Q: What does AM05 give for Ba2CrVSO5 [I4mm] (on the lattice of Ba2CrNbSO5)?
A: The highest spin magnetic moment among all atomic sites is 2.757 μB.

In the lab, CrCl3 (P3212) shows a volume of 22.60 Å³/atom (diffraction).
Task: estimate the r2SCAN meta-GGA result for chromium(III) chloride [R-3c].
Answer: cell volume per atom 20.6 Å³/atom

Q: What does rVV10 give for 1T-manganese diselenide [P-3m1] (+2.25% biaxial strain parallel to (0001), zero out-of-plane strain)?
A: The lowest zone-center optical phonon frequency (negative if imaginary) is 130.9 cm⁻¹.

Task: estimate the r2SCAN meta-GGA result for BeZnSeTe [Pmm2] (+3.6% uniaxial strain along [001], other dimensions held).
Answer: ⟨d_NN⟩ 2.415 Å, minimum first-shell coordination distance d_min of Te 2.471 Å and largest Te–ligand distance in the first coordination shell 2.626 Å

Task: estimate the DFT-LDA result for Pt3 S1 Se2 Te3 [P3m1] (under uniaxial strain of +3% in the [1-100] direction) (remark: doubtful).
Answer: mean density of states in a window of roughly ±0.2 eV centred on E_F 0.351 states/eV per atom

As measured, unstrained GaSe (P63/mmc) has a smallest direct gap of 1.97 eV (powder, diffuse reflectance).
Q: What does DD-RSH-CAM give for beta-GaSe [P63/mmc] (+2% biaxial strain in the (10-10) plane)?
A: The calculated minimum direct energy gap is 2.326 eV.

Q: What does GGA-PBEsol give for Ba1 Ce2 Se3 [P-3m1]?
A: The cell volume per atom is 27.9 Å³/atom.

Q: What does MS-B86bl give for Ca1 Mg3 [Fm-3m]?
A: The cell volume per atom is 27.1 Å³/atom.

Task: estimate the GGA-PBEsol result for Ga2Al4N3As3 [Pmm2].
Answer: mean density of states in a window of roughly ±0.4 eV centred on E_F 0.075 states/eV per atom, G_H 55.99 GPa, aggregate Young's modulus Y (VRH) 144.2 GPa, polycrystalline Poisson's ratio ν (Hill average) 0.288, empirical Vickers hardness estimate 8.455 GPa and longitudinal wave velocity of the polycrystalline aggregate 6.431 km s⁻¹

Task: estimate the MACE-MPA-0 (machine-learned potential) result for Al2 Ta1 V1 [P4/mmm].
Answer: lowest zone-center optical phonon frequency (negative if imaginary) 109.4 cm⁻¹

Q: What does HSE06 hybrid DFT give for Cd1 K1 Na1 S4 Sn1 [I-4]?
A: The formation energy is -0.94 eV per atom.

Task: estimate the r2SCAN meta-GGA result for Mg2RuGa [Imm2].
Answer: formation energy -0.22 eV per atom